Computed values

crystal; space group; method; result; measured
BaSrGdBiO6; P-1; HSE06; "calculated lowest direct bandgap 3.78 eV; calculated E_g^SOC 3.54 eV"; -
RuSi2; Cmce; HSE06; "calculated lowest direct bandgap 1.14 eV; calculated E_g^SOC 1.14 eV"; -
AuIrSe4; P2/m; HSE06; "calculated lowest direct bandgap 1.28 eV; calculated E_g^SOC 0.56 eV"; -
AgBi5Nb4O18; Cm; HSE06; "calculated lowest direct bandgap 4.03 eV; volumetric mass density 7.78 g/cm^3; E_compound − E_competing phases 16 meV per atom"; -
orthorhombic elemental iodine; -; HSE06; calculated lowest direct bandgap 1.97 eV; band gap 1.35 eV (electrical and photoconductivity measurements)
2H β-gallium(II) selenide; -; optB88-vdW; calculated lowest direct bandgap 0.60 eV; smallest direct gap 1.97 eV (powder, diffuse reflectance)
Cu2ZnSiTe2S2; Fmm2; HSE06; "calculated lowest direct bandgap 0.97 eV; calculated E_g^SOC 0.96 eV"; -
Ag2CdSiTe2Se2; Fmm2; HSE06; "calculated lowest direct bandgap 1.03 eV; calculated E_g^SOC 0.90 eV"; -
LuBi2O4Br; P4/mmm; HSE06; "calculated lowest direct bandgap 2.83 eV; calculated E_g^SOC 2.15 eV"; -
tungsten sulfide selenide (WSeS); P-3m1; HSE06; calculated lowest direct bandgap 2.10 eV; WSeS (alloy, P63/mmc): optical gap 1.77 eV (1 layer, micro-photoluminescence peak)
Rb2MoAs2O9; P-1; HSE06; calculated lowest direct bandgap 4.27 eV; -
Sn2GeSi; I-42d; HSE06; calculated lowest direct bandgap 0.59 eV; -